DFT results

Ag-Cu compound Ag₅Cu (space group P3̄m1); optPBE-vdW; ΔH_f 0.04 eV/atom
B20 MnGe; HSE06; calculated E_g 0.00 eV [observed: band gap 0 eV (a metal, no gap)]